Calculated properties

Q: What does DFT (PBEsol) give for Ca3BN3 (space group P4/mmm)?
A: The computed electronic band gap is 0.5 eV.

Task: estimate the DFT-LDA result for In2AlAs2Sb (space group Imm2) (remark: doubtful: the gap is so narrow that the bands may be crossed or inverted).
Answer: computed electronic band gap 0.1 eV

Q: What does HSE06@PBE give for trilithium arsenide (Li3As) (space group P63/mmc) (constrained to the Li3Sb lattice)?
A: The computed electronic band gap is 1.5 eV.

Task: estimate the DFT (PBE) result for Te2V2O9 (space group Fdd2).
Answer: computed electronic band gap 2.1 eV
When it is measured, the optical gap is 2.0 eV (roughly, from the cutoff near 620 nm, at an unstated temperature, by optical transmission, on a single crystal).

Q: What does hybrid DFT (HSE06) give for Ge3SnO8 (space group P2/m)?
A: The computed electronic band gap is 3.1 eV.

Q: What does WC give for SnSiC2 (space group P3m1)?
A: The computed electronic band gap is 1.0 eV.

Q: What does PBE0@PBE give for GaAl2P3 (space group Cm) (ε_[001] = +4.5%, uniaxial)?
A: The computed electronic band gap is 2.8 eV.

Q: What does DFT (PBEsol) give for Ti3Co3Ge2Si (space group P-62m) (+1% biaxial strain in the (0001) plane, other dimensions held)?
A: The computed electronic band gap is 0.0 eV.

Q: What does HSE06@PBE give for magnesium silicon nitride (MgSiN2) (space group R3m) (+3% equibiaxial strain in (0001), other strain components zero)?
A: The computed electronic band gap is 2.4 eV.
Experiment gives unstrained MgSiN2 (Pna21) a band gap of 5.6 eV (X-ray emission and absorption).

Q: What does HSE06@PBE give for 1T-HfS2 (space group P-3m1)?
A: The computed electronic band gap is 1.8 eV.
As measured, it has a band gap of 1.96 eV.

Q: What does DFT (PBEsol) give for Pb2TiTaO6 (space group P4/mmm) (on the lattice of Pb2HfTaO6)?
A: The computed electronic band gap is 0.0 eV.

Task: estimate the revTPSS result for ordered NbReSe3.5Te0.5 (space group Pm).
Answer: computed electronic band gap 0.0 eV

Task: estimate the PW91 result for ordered Cd0.5Zn0.5S0.5Se0.5 (space group P3m1).
Answer: computed electronic band gap 0.8 eV
Measurements on Cd0.5Zn0.5S0.5Se0.5 (wurtzite, P63mc) find a band gap of 2.45 eV (film, 300 K, optical transmission).

Q: What does PBE0 give for TiGe3O8 (space group C2/m)?
A: The computed electronic band gap is 4.2 eV.

Q: What does PBE0@PBE give for zinc blende boron nitride (pressure: 3 GPa)?
A: The computed electronic band gap is 6.5 eV.
Measurements on BN (zincblende, F-43m) at ambient pressure find a band gap of 6.4 eV (300 K).

Q: What does DFT (r2SCAN) give for ZrTiSi2 (space group Pmc21) (-1% uniaxial strain along [001])?
A: The computed electronic band gap is 0.0 eV.

Task: estimate the DFT (PBE) result for a sheet of In2PbGeI2.
Answer: computed electronic band gap 0.0 eV

Task: estimate the DFT (r2SCAN) result for TiSiO4 (space group P63mc).
Answer: computed electronic band gap 4.6 eV

Q: What does DFT (r2SCAN) give for Zr2FeBiTe2 (space group P-4m2)?
A: The computed electronic band gap is 0.0 eV.

Q: What does DFT (PBE) give for Ti2NI (space group P-6m2)?
A: The computed electronic band gap is 0.0 eV.

Q: What does HSE03 give for cubic perovskite yttrium monoaluminate?
A: The computed electronic band gap is 4.1 eV.

Q: What does DFT (PBE) give for MgB2ZrO6 (space group R-3)?
A: The computed electronic band gap is 4.4 eV.

Q: What does DFT (PBEsol) give for HfNb4N5 (space group Immm) (pressure: 5 GPa)?
A: The computed electronic band gap is 0.0 eV.

Q: What does DFT (r2SCAN) give for Cu2Br3 (space group R-3c)?
A: The computed electronic band gap is 0.0 eV.

Task: estimate the PBE+D3(BJ) result for zinc-blende ZnS (space group F-43m) (at 3 GPa).
Answer: computed electronic band gap 2.2 eV
Experiment gives ZnS (F-43m) at ambient pressure a band gap of 3.7 eV (295 K, optical transmission).

Task: estimate the GW (G0W0@PBE) result for MoSSe (space group P-3m1) (ε_biax = -3% in the (0001) plane) (remark: doubtful).
Answer: computed electronic band gap 1.1 eV
When MoSSe (P3m1) is measured, the optical gap is 1.68 eV (film, 1 layer, photoluminescence).

Task: estimate the DFT (r2SCAN) result for a sheet of TiVSnS6 (both in-plane lattice constants changed by +1%).
Answer: computed electronic band gap 0.0 eV

Task: estimate the PBE+D3 result for MgSn3O4 (space group Cm) (+2.4% uniaxial strain along [001]).
Answer: computed electronic band gap 1.2 eV

Task: estimate the DFT (PBE) result for LiBaP (space group P-62m) (+2.4% equibiaxial strain in (0001), other strain components zero).
Answer: computed electronic band gap 0.8 eV

Task: estimate the DFT (PBE) result for HfTaSi2 (space group R-3m) ([11-20] axis strained by +2%, remaining dimensions unchanged).
Answer: computed electronic band gap 0.0 eV

Task: estimate the optB88-vdW result for KLaHfTiO6 (space group F-43m).
Answer: computed electronic band gap 2.5 eV

Task: estimate the DFT (PBE) result for RuPdNi2Ge4 (space group Pm) (ε_biax = +0.75% in the (100) plane).
Answer: computed electronic band gap 0.0 eV